Computed values

Calculations on a slab model of the (11-20) surface of AlBN2 (~9 Å slab cut parallel to {110} of the cubic parent structure, with Sb occupying the outermost N sites) with HSE06@PBE yield a calculated smallest direct gap of 2.036 eV.
With PBE0@PBE, we obtain for a two-dimensional crystal of 2H-SnS2 (5 ML) a calculated smallest direct gap of 3.165 eV. In the lab, bulk SnS2 (P-3m1) shows a smallest direct gap of 2.88 eV (optical measurement).
Calculations on the (11-20) surface of α-GeTe [R3m] (10.4 Å film) with HSE06@PBE yield a calculated smallest direct gap of 0.926 eV.
With HSE06, we obtain for monoclinic Si3GeC2(010) surface [Cc, monoclinic] (15.2 Å thick) a calculated smallest direct gap of 1.042 eV.
Calculations on In2GaAl2As5 [Cm] with PBEsol yield a calculated smallest direct gap of 0.301 eV.
Calculations on trigonal Cd2PI(11-20) surface [P3m1, trigonal] (6.5 Å thick) with PBE yield a calculated smallest direct gap of 1.550 eV.
With PBE, we obtain for beta-Cu2HgI4 [I-42m, tetragonal] a calculated smallest direct gap of 0.571 eV. Experimentally, Cu2HgI4 (I-42m) has a band gap of 1.96 eV (film, optical measurement).
With PBE0@PBE, we obtain for tetragonal SiTe2(110) surface [I-42d, tetragonal] (6.7 Å thick) a calculated smallest direct gap of 2.352 eV.
Calculations on trigonal Li2SnN2 [P-3m1, trigonal] with HSE06@PBE yield a calculated smallest direct gap of 3.365 eV.
With PBEsol, we obtain for monoclinic RuPdGe2(100) surface [P21, monoclinic] (9.8 Å thick) (remark: doubtful: the gap is so narrow that the bands may be crossed or inverted) a calculated smallest direct gap of 0.134 eV.
With PBE, we obtain for hexagonal MgZnO2(11-20) surface [P-6m2, hexagonal] (7.0 Å thick) a calculated smallest direct gap of 2.266 eV. Measurements on MgZnO2 (alloy, P63mc) find a band gap of 4.5 eV (film).
With rev-vdW-DF2, we obtain for a sheet of 1T-PtSe2 [P-3m1] (1 layer) a calculated smallest direct gap of 1.536 eV.